Computed values

r2SCAN+SOC gives Sc3Hf2NbIr6 (space group Cmmm) a mean atomic volume of 16.8 Å³/atom. PBEsol predicts that In2Al6AsPSb6 (space group Cm, no. 8) has a mean atomic volume of 28.5 Å³/atom. AM05 gives In2Au4SbP (space group I4/mmm, no. 139) a mean atomic volume of 21.2 Å³/atom. HSE06 predicts that Sn4Si3Ge (space group P3m1, no. 156) ((0001) plane strained biaxially by -0.75%) has a mean atomic volume of 27.0 Å³/atom. HSE06 gives NiAlSn (space group F-43m, no. 216) a mean atomic volume of 17.0 Å³/atom. rVV10 gives C4H12Br4FeP (space group F-43m) (+2% biaxial strain in the (001) plane) a mean atomic volume of 15.2 Å³/atom. PET-MAD-S 1.6+D3(BJ) (machine-learned potential) predicts that CO2 (space group Pbcn, no. 60) (at p = 1 GPa) has a mean atomic volume of 13.2 Å³/atom. In the lab, CO2 (Pa-3) at ambient pressure shows a volume of 14.82 Å³/atom (150 K, diffraction). PBEsol predicts that TiPt7 (space group I4/mmm) has a mean atomic volume of 14.9 Å³/atom. r2SCAN predicts that SrTa2O6 (space group P4/mmm, no. 123) ((001) plane strained biaxially by -1%) has a mean atomic volume of 13.6 Å³/atom. As measured, unstrained SrTa2O6 (Pnma) has a volume of 13.12 Å³/atom (diffraction). r2SCAN gives Ti6W5Rh (space group Immm, no. 71) a mean atomic volume of 15.7 Å³/atom. PET-OMat-S (machine-learned potential) predicts that SrPdFeAs2 (space group F222, no. 22) has a mean atomic volume of 20.1 Å³/atom. r2SCAN gives Ge8S3Se4Te (space group P4/mmm, no. 123) a mean atomic volume of 21.9 Å³/atom. PBEsol predicts that VRu2Ga (space group Pm-3m, no. 221) has a mean atomic volume of 13.3 Å³/atom. HSE06 predicts that ScRuAl5 (space group P4/mmm, no. 123) has a mean atomic volume of 16.9 Å³/atom. PBEsol predicts that Au3Bi (space group I4/mmm, no. 139) has a mean atomic volume of 19.8 Å³/atom. rVV10 predicts that C18H10Cl2O2S2 (space group P21/c) has a mean atomic volume of 11.0 Å³/atom. In experiments on C18H10Cl2O2S2 (P21/c), the volume is 11.04 Å³/atom (130 K, diffraction). SevenNet-0+D3(BJ) (machine-learned potential) predicts that Sb2STe2 (space group P2/m) has a mean atomic volume of 28.9 Å³/atom. GFN1-xTB (tight binding) gives Pb3CdSe4 (space group I4/mmm) (at 6 GPa) a mean atomic volume of 24.1 Å³/atom. r2SCAN+D3(BJ) predicts that Ti2Br3ClI2 (space group Pm) has a mean atomic volume of 30.5 Å³/atom. MACE-MPA-0 (machine-learned potential) gives In6O (space group R-3m, no. 166) a mean atomic volume of 32.7 Å³/atom. r2SCAN gives YAlGeO5 (space group Pbam) (+1.5% biaxial strain in the (010) plane) a mean atomic volume of 10.8 Å³/atom. PBEsol predicts that CoNi5 (space group P-62m, no. 189) has a mean atomic volume of 10.4 Å³/atom. SevenNet-l3i5 (machine-learned potential) predicts that Ru2CuAl6 (space group C2/m, no. 12) (uniaxially strained by -1.2% along [100]) (remark: doubtful: it relaxed to a cell whose proportions differ from the given one's by over 8%) has a mean atomic volume of 14.0 Å³/atom. MACE-MPA-0 (machine-learned potential) predicts that RbSeO2F (space group P21/m) (+1.6% biaxial strain in the (001) plane) has a mean atomic volume of 23.3 Å³/atom. PBEsol predicts that Sc6Bi2SbTe3 (space group C2/m) (-4.5% biaxial strain in the (001) plane) has a mean atomic volume of 24.1 Å³/atom. HSE06 gives ZnPo (space group P63mc, no. 186) a mean atomic volume of 32.1 Å³/atom. Experimentally, ZnPo (F-43m) has a volume of 31.39 Å³/atom (diffraction). PBEsol gives Mg3CdSnO6 (space group R3m) a mean atomic volume of 13.3 Å³/atom. rev-vdW-DF2 predicts that Pb3SeTe2 (space group P-3m1, no. 164) has a mean atomic volume of 32.7 Å³/atom. r2SCAN+D3(BJ) gives MoSeTe (space group P-3m1) a mean atomic volume of 22.8 Å³/atom. MACE-MPA-0+D3(BJ) (machine-learned potential) predicts that FeGaI6 (space group Cm, no. 8) (at p = 0.5 GPa) has a mean atomic volume of 38.4 Å³/atom. PBEsol gives Sc2MnCuAl4 (space group Amm2, no. 38) a mean atomic volume of 16.2 Å³/atom. r2SCAN gives YCuSi (space group P4/nmm) (at 3 GPa) a mean atomic volume of 17.8 Å³/atom. Experiment gives YCuSi (P63/mmc) at ambient pressure a volume of 18.49 Å³/atom (diffraction).